{"compound": "SnSb2Te4", "space_group": "R-3m", "method": "BEEF-vdW", "volume [A^3/atom]": 34.8, "measured": "volume = 31.94 Å³/atom (diffraction)"}
{"compound": "Al3PAs2", "space_group": "Imm2", "system": "under biaxial strain of +3% in the (001) plane", "method": "r2SCAN", "volume [A^3/atom]": 22.7}
{"compound": "MgCo2In", "space_group": "Fm-3m", "method": "LDA", "volume [A^3/atom]": 13.3}
{"compound": "Sc3Zr2TiCo6", "space_group": "Cmmm", "system": "under biaxial strain of +1.2% in the (001) plane", "method": "PET-OMat-S (machine-learned potential)", "volume [A^3/atom]": 15.6}
{"compound": "SiS2", "space_group": "P6322", "method": "SevenNet-l3i5 (machine-learned potential)", "volume [A^3/atom]": 28.7, "measured": "SiS2 (I-42d): volume = 21.34 Å³/atom (diffraction)"}
{"compound": "Au2InGaTe4", "space_group": "I-42m", "method": "r2SCAN", "volume [A^3/atom]": 31.7}
{"compound": "In2Al2NP3", "space_group": "Pmm2", "system": "+1.5% [010] uniaxial strain", "method": "PET-OMAD-S (machine-learned potential)", "volume [A^3/atom]": 19.9}
{"compound": "NaSrAlF6", "space_group": "P312", "method": "optB88-vdW", "volume [A^3/atom]": 14.2, "measured": "NaSrAlF6 (Pna21): volume = 12.72 Å³/atom (diffraction)"}